Calculated properties

compound  space group  method  remark  highest zone-center phonon [cm-1]  lab value
Ag₃BiO₄  P4̄3n, cubic  r2SCAN  has imaginary modes; without LO-TO splitting  413  -
K₂Zr(IO₃)₆  R3̄, rhombohedral  r2SCAN  without LO-TO splitting  854  -
rhombohedral Ni₃Se₂  R32, rhombohedral  r2SCAN  without LO-TO splitting  274  -
3R-WSe₂  R3m, rhombohedral  r2SCAN+rVV10  without LO-TO splitting  308  WSe2 (P63/mmc): highest zone-centre phonon = 310 cm⁻¹ (resonant Raman scattering)